Calculated properties

When ZrSb2 (Pnnm) is measured, the volume is 24.13 Å³/atom (diffraction). Within DFT-PBEsol, zirconium diantimonide (ZrSb<sub>2</sub>) in I4/mcm is found to have a cell volume per atom of 23.5 A^3/atom.

lithium hafnate (Li<sub>2</sub>HfO<sub>3</sub>) in C2/m (ion: H, by: interstitial, directions: 1) was studied in a search for hops corrected in HSE06 (with a learned potential, which alone relaxed some or all structures), where its HSE06-calculated migration energy E<sub>m</sub> of H_i along the easiest route equals 0.43 eV.

Within DFT-r2SCAN, scheelite-type silver perrhenate is found to have a shear modulus of elasticity of 13 GPa and a Young's modulus of elasticity of 36 GPa.

A substitutional phosphorus impurity at the sulfur site (P<sub>S</sub>) in CuGaS<sub>2</sub>Se<sub>2</sub>SrZn in P3<sub>1</sub> was studied in the study of a defect (r2SCAN, along one configuration coordinate), where its width of the acceptor-related luminescence band at room temperature equals 0.26 eV and its total Huang-Rhys (HR) factor of the defect centre equals 8.2.

Within DFT-r2SCAN, the La-Ag compound LaAg<sub>5</sub> in P6/mmm is found to have a bulk modulus B<sub>0</sub> of 84 GPa.

Within G0W0 from r2SCAN (with r2SCAN's spin-orbit coupling added), NaTlS<sub>3</sub> (sodium thallium sulfide) in P-1 is found to have a computed smallest direct gap from G0W0 with spin-orbit coupling of 2.56 eV and a computed G0W0+SOC direct–fundamental gap difference of 0.16 eV.

Within PBE0, Ca<sub>11</sub>Ge<sub>2</sub>Li<sub>2</sub>Mg<sub>21</sub>O<sub>36</sub> in P3m1 is found to have a cell volume per atom of 10.8 A^3/atom.

Within a fit to the RPA's screening (on r2SCAN's bands), GeSc<sub>2</sub>Se<sub>4</sub> in Fd-3m is found to have a reciprocal screening length of 1.18 Å⁻¹.

Bi<sub>4</sub>NaRe<sub>16</sub>Ta<sub>14</sub>Ti<sub>4</sub> in P4/mmm was studied in DFT-r2SCAN, where its enthalpy of formation equals -0.45 eV per atom.

Within DFT-r2SCAN, Nb<sub>5</sub>AlSb<sub>2</sub> (niobium aluminum antimonide) in I4/mcm is found to have a net magnetic moment μ of 0.00 μ_B/atom.

Sr<sub>3</sub>WN<sub>4</sub> (strontium tungsten nitride) in P-42<sub>1</sub>c was studied in r2SCAN+rVV10, where its volumetric mass density equals 6.11 g/cm^3, its formation energy with respect to competing phases equals 127 meV/atom and its energy of cohesion equals 5.27 eV per atom.

In experiments on CrNbO4 (alloy, P42/mnm), the band gap is 2.39 eV (UV-vis diffuse reflectance). Within r2SCANh, chromium niobate (CrNbO<sub>4</sub>) in Pbcn is found to have a computed minimum direct band gap of 3.11 eV, a volumetric mass density of 5.51 g/cm^3 and a formation energy with respect to competing phases of 6 meV/atom.

La<sub>5</sub>NSe<sub>4</sub> in C2/m was studied in DFT-r2SCAN, where its enthalpy of formation equals -2.07 eV per atom.

Within r2SCAN+D3, CdAl2SeS3 in Pnma is found to have a Fröhlich polaron coupling constant α<sub>e</sub> of conduction-band electrons of 1.03, a large electron polaron binding energy of 31.9 meV, an electron large-polaron effective mass of 0.379 mₑ, a Fröhlich hole–LO-phonon coupling constant α of 3.06, a large hole polaron binding energy of 98.9 meV and a m<sub>pol</sub>* (large hole polaron) of 5.446 mₑ.

BaTi<sub>4</sub>O<sub>6</sub> (barium titanium oxide) in P4/mmm was studied in r2SCAN+U, where its shear modulus of elasticity equals 98 GPa and its Young's modulus of elasticity equals 248 GPa.

Experiment gives Al2O8PbSi2 (triclinic lead feldspar) a density of 4.093 g/cm³. Al<sub>2</sub>O<sub>8</sub>PbSi<sub>2</sub> in P-3 was studied in DFT-r2SCAN, where its volumetric mass density equals 4.11 g/cm^3, its formation energy with respect to competing phases equals -7 meV/atom and its energy of cohesion equals 6.13 eV per atom.